{"formula": "ordered Zr0.2Ti0.8N", "sg": "Immm", "xc": "MACE-MPA-0 (machine-learned potential)", "remark": "without LO-TO splitting", "highest zone-center phonon [cm⁻¹]": 591}
{"formula": "vanadium manganese silicide (VMnSi4)", "sg": "C2/m", "xc": "PBEsol", "formation energy [eV per atom]": -0.52}
{"formula": "Al2 As4 B1 Ga1", "sg": "Pm", "case": "neutral As monovacancy (site 4 of 4), cell size N_atoms = 32", "xc": "r2SCAN", "net spin moment of the cell [μB]": 1, "largest spin moment on one atom [μB]": 0.181}
{"formula": "CsNa2BO3", "sg": "Pmmn", "xc": "r2SCAN", "remark": "doubtful: it includes the strain energy of another functional's geometry", "formation energy [eV per atom]": -2.15}
{"formula": "ordered ZnSe0.5Te0.5(11-20)", "sg": "R3m", "case": "6.2 Å slab", "xc": "r2SCAN", "electron affinity [eV]": 3.56}
{"formula": "NbMo", "sg": "Cmmm", "case": "(100) surface, 4.8 Å film", "xc": "SevenNet-0 (machine-learned potential)", "surface energy [J/m²]": 2.89}
{"formula": "B2 TiZn", "sg": "Pm-3m", "case": "(110) surface, 10.9 Å film", "xc": "PBEsol", "surface energy [J/m²]": 2.11}
{"formula": "copper indium aluminum oxide (Cu3In2AlO6)", "sg": "C2/m", "case": "(100) slab, 21.1 Å slab", "xc": "PBEsol", "mean distance to the nearest neighbour [Å]": 1.879, "distance between the film's outermost nuclei [Å]": 20.53, "shortest distance between two atoms [Å]": 1.784}
{"formula": "HfCl4", "sg": "P2/c", "experiment": "volume = 27.35 Å³/atom (diffraction)", "xc": "MACE-MPA-0+D3(BJ) (machine-learned potential)", "volume [Å³ per atom]": 27.8}
{"formula": "ordered Sn0.0625Ge0.0625Si0.875", "sg": "P-42m", "case": "Sb substitutional on Si (site 5 of 5), 1/28 substitution", "xc": "PBEsol", "substitution energy [eV]": 0.74}
{"formula": "bismuth arsenide", "sg": "R3m", "xc": "PBEsol", "theoretical gap between filled and empty levels [eV]": 0.000}
{"formula": "titanium monosilicide", "case": "(110)-oriented slab, roughly 7 Å in thickness, outermost Si sites occupied by B", "xc": "PBE", "work function [eV]": 4.18}
{"formula": "N1 Nb1 O1(110)", "sg": "I41md", "case": "8.4 Å slab", "xc": "PBEsol", "ionization energy [eV]": 6.33}
{"formula": "intermetallic Ru2PtNi(010)", "sg": "Cm", "case": "5.3 Å slab", "xc": "PBE", "remark": "doubtful: it includes the strain energy of another functional's geometry", "surface energy [J/m²]": 2.64}
{"formula": "intermetallic NbCoSn", "sg": "I-4m2", "case": "Fe substitutional on Co, (001)-oriented, in-plane biaxial strain of -1.5%, 1 of 8 sites doped", "xc": "PBEsol", "remark": "doubtful", "net spin moment of the cell [μB]": 0.957}
{"formula": "wurtzite aluminium nitride(10-10)", "sg": "P63mc", "case": "8.1 Å slab", "experiment": "AlN (P63mc): ionisation energy = 9.5 eV (air-exposed epitaxial film, unchanged after sputter and anneal, synchrotron ARUPS)", "xc": "optB86b-vdW", "ionization energy [eV]": 5.78}